With EAM (force field), we obtain for monoclinic TaAgPt3 (Cm) a ΘD (elastic) of 163.9 K.
Calculations on the (100) facet of tetragonal YTi2Rh2 (I4/mmm) (4.2 Å film) with hybrid DFT (HSE06) (remark: doubtful: it includes the strain energy of another functional's geometry) yield a γ_surf of 1.71 J m-2.
Calculations on triclinic Ir3Pt2Pd (P-1) with r²SCAN+rVV10 yield a density of electronic states g(E) within roughly 0.4 eV on either side of the Fermi level of 1.181 states/eV per atom.
Calculations on V_{Co}^{0} (site 2 of 2) in tetragonal WCo2Pt (I-4m2) (36-atom cell, from the pure elements) with DFT (PBEsol) yield a ΔEf of 2.03 eV.
With DFT (PBEsol), we obtain for Al_{P}^{0} (next to 4 In) in monoclinic In6AlP2As5 (Cm) (42-atom cell) (remark: doubtful: the moment doesn't fit the electron count, so bands are partly filled on this k-mesh) a total spin magnetic moment of the cell of 0.997 Bohr magnetons and a largest atomic spin magnetic moment of 0.141 Bohr magnetons.
Calculations on S_{O} (next to 2 Pt) in orthorhombic Ca2PtO4 (Pbam) (1 in 16) with SevenNet-0 (machine-learned potential) yield a ΔE_sub of 2.19 eV.
Calculations on a neutral Zr vacancy in C15 ZrFe2 (Fd-3m) (24-atom cell, Fe-rich) with MACE-MPA-0 (machine-learned potential) yield a ΔEf of 2.00 eV.
With DFT (PBEsol), we obtain for V6Zn2N (P4/mmm) a volume per atom of 12.1 Å³/atom.
Calculations on orthorhombic BeSiN2 with hybrid DFT (HSE06) yield a calculated Eg (direct) of 6.687 eV.
Calculations on orthorhombic La3Rh2In2Ga (Amm2) with SevenNet-0 (machine-learned potential) yield a compression modulus of 63 GPa.
With DFT (r2SCAN), we obtain for V_{Sc}^{0} (site 1 of 2) in monoclinic Sc2Se3 (C2/c) (30-atom cell) an average outward displacement of the defect's nearest neighbors of 0.029 angstrom and a maximum atomic displacement in the host lattice of 0.115 angstrom.
With DFT (r2SCAN), we obtain for Si_{Pt} in B20 PtAl (3.12% Si) a unit cell dimension a of 4.885 angstrom, an average of the 7 shortest interatomic distances from the doping site of 2.731 angstrom and a change in average atomic volume of 0.377 %.
Calculations on monoclinic Ba4AuPSeS (Pm) with DFT (PBEsol) yield a formation energy of -1.40 eV per atom.
Calculations on rhombohedral SrCr4Se8 (R-3m) with DFT (PBEsol) yield a density of electronic states g(E) within roughly 0.4 eV on either side of the Fermi level of 0.530 states/eV per atom, a spin polarisation near the Fermi level of 86.01 % and a largest atomic spin magnetic moment of 2.683 Bohr magnetons.
With r²SCAN-L, we obtain for the (110) facet of cubic Cs2RbAsF6 (Fm-3m) (6.6 Å film) (remark: doubtful: it includes the strain energy of another functional's geometry) a γ_surf of 0.20 J m-2.
Calculations on a (10-10) film of FePt2 (about 15 Å thick, with Os for the outermost Fe) with DFT (PBEsol) yield an avg. NN distance rNN of 2.517 angstrom, a thickness t measured between outermost atomic centres of 13.63 angstrom and a substituent–host nearest-neighbor distance in the film of 2.437 angstrom.
With DFT (PBEsol), we obtain for a sheet of LiAlP2S6 a calculated largest gap near EF of 2.814 eV and a calculated energy separation between the highest filled and lowest empty states of 2.814 eV.
In the lab, Fe3Ge (Pm-3m) shows an ordered moment of 2.2 μB (for Fe, magnetization and Mossbauer spectroscopy). Calculations on D03 Fe3Ge with OFR2 yield a density of electronic states g(E) within roughly 0.4 eV on either side of the Fermi level of 0.869 states/eV per atom, a spin polarisation near the Fermi level of -32.91 % and a largest atomic spin magnetic moment of 2.529 Bohr magnetons.
With hybrid DFT (HSE06), we obtain for Zn3CdGe4N8 (P1) a mixing enthalpy with respect to Pna21 ZnGeN2 and Pna21 CdGeN2 of 16.13 meV per atom.
With r²SCAN+SOC, we obtain for the (110) surface of Pt3AuZn4 (P4/mmm) (10.1 Å film) (remark: doubtful: it includes the strain energy of another functional's geometry) a γ_surf of 1.61 J m-2.
With hybrid DFT (HSE06), we obtain for V_{O}^{0} (site 1 of 3) in monoclinic Ba2Zr3O8 (C2/m) (26-atom cell, from the pure elements) (remark: doubtful: it includes the strain energy of another functional's geometry) a ΔEf of 6.63 eV.
Calculations on monoclinic Sr2Ir2Si (C2/c) with PET-OMat-S (machine-learned potential) (remark: without LO-TO splitting) yield a highest-frequency Γ mode without LO–TO splitting of 395 cm^-1.
With DFT (PBEsol), we obtain for the (110) surface of TaIrSi (Pnma) (6.5 Å film) a density of electronic states g(E) within roughly 0.2 eV on either side of the Fermi level of 0.640 states/eV per atom.
With DFT (PBEsol), we obtain for the (010) surface of PbCdOCl2 (P21/c) (18.1 Å film) a calculated band gap of 3.28 eV.